Compound & Space group & System & experiment & Theory & Remark & Result \\
\hline
orthorhombic Hf₂TiC₃(010) & Immm, no. 71 & 6.8 Å thick & - & SevenNet-l3i5 (machine-learned potential) & - & surface energy 2.0 J/m2 \\
3C-GeC & - & - & - & GFN1-xTB (tight binding) & - & bulk modulus 159 GPa \\
monoclinic CSi₃ & Pm, no. 6 & neutral vacancy on the Si sublattice (V_Si) (site 2 of 9), 24-site supercell & - & DFT-PBEsol & - & density of states within about 0.4 eV of the Fermi level 0.191 states/eV per atom \\
monoclinic MoPtS₃Se & Pm, no. 6 & - & - & rVV10 & - & theoretical band gap 0.0 eV \\
trigonal GaAlN₂ & P3m1, no. 156 & neutral native Al interstitial (Alᵢ), 36-atom cell, chemical potentials of the pure elements & - & DFT-PBE & doubtful: it includes the strain energy of another functional's geometry & formation energy 8.0 eV \\
Mg4TiN4 & P-43m & C substituting for N, 25% C & - & DFT-PBEsol & - & net spin moment of the cell 1 μB; largest spin moment on one atom 0.217 μB \\
rutile WO2 & P42/mnm & (100) surface, 12.4 Å film & - & DFT-PBEsol & - & mean distance to the nearest neighbour 1.940 Å; distance between the film's outermost nuclei 12.53 Å; shortest distance between two atoms 1.876 Å \\
delafossite CuInO₂(112̄0) & R3̄m, no. 166 & 8.4 Å thick & - & PBE+D3 & doubtful: it includes the strain energy of another functional's geometry & surface energy 1.1 J/m2 \\
Ba2BiPbO6 & C2/m & - & - & DFT-PBE & - & density of states within about 0.4 eV of the Fermi level 0.110 states/eV per atom; energy of mixing from BaBiO3 and BaPbO3 in the C2/m structure -6.653 meV/atom \\
zinc-blende InP & F-43m & (110) surface, 16.6 Å film & bulk InP (zincblende, F-43m): band gap = 1.34 eV (300 K, direct) & HSE06@PBE & - & theoretical band gap 1.7 eV \\
monoclinic PbCdI₄ & P2/m, no. 10 & freestanding sheet, 2 ML & - & PBE+D3(BJ) & - & ionization potential 6.1 eV \\
orthorhombic Mg₂Hg(100) & Pnma, no. 62 & 9.2 Å thick & - & MACE-MPA-0 (machine-learned potential) & - & surface energy 0.6 J/m2 \\
rhombohedral InAlCTe(112̄0) & R3m, no. 160 & 7.2 Å thick & - & SevenNet-l3i5 (machine-learned potential) & - & surface energy 0.5 J/m2 \\
monoclinic AlNbO₄ & - & N substitutional on O (N_O) (site 2 of 4), 1 in every 32 substituted & - & HSE06@PBE & - & theoretical gap between filled and empty levels 2.354 eV; net spin moment of the cell 1 μB; largest spin moment on one atom 0.254 μB \\
trigonal HgTiN₂ & P3m1, no. 156 & Si substitutional on N (Si_N) (4-fold site), 1 in every 18 substituted & - & DFT (LDA) & doubtful: it includes the strain energy of another functional's geometry & substitution energy 4.5 eV \\
sphalerite (ZnS) & - & - & volume = 20.51 Å³/atom (diffraction) & DFT-PBE & - & volume 20 Å³/atom \\
trigonal NaScAg₂AsP & P321, no. 150 & - & - & PET-MAD-S 1.6 (machine-learned potential) & - & volume 19 Å³/atom \\
γ-Y₂Si₂O₇(010) & - & 5.4 Å thick & - & HSE06@PBE & - & ionization potential 7.4 eV \\
trigonal TiSn₂NbS₈ & P3m1, no. 156 & - & - & optB88-vdW & - & density of states within about 0.4 eV of the Fermi level 0.243 states/eV per atom \\
PtPdSe2S2 & Pc & sheet, 1 layer & - & DFT (LDA) & - & theoretical smallest direct gap 1.404 eV \\
SrCu2Sb2 & P4/nmm & (100) surface, 9.0 Å film & - & DFT-PBE & - & work function 3.8 eV \\
orthorhombic BaZnF₄ & Cmc2₁, no. 36 & - & - & B3LYP & - & theoretical band gap 7.3 eV \\
rhombohedral NiClI & R3m, no. 160 & freestanding sheet, 1-layer-thick film & - & rev-vdW-DF2 & - & formation energy -0.5 eV/atom \\
PbSbAsO6 & P312 & (11-20) surface, 7.8 Å film & - & PET-MAD-S 1.6 (machine-learned potential) & - & surface energy 1.0 J/m2 \\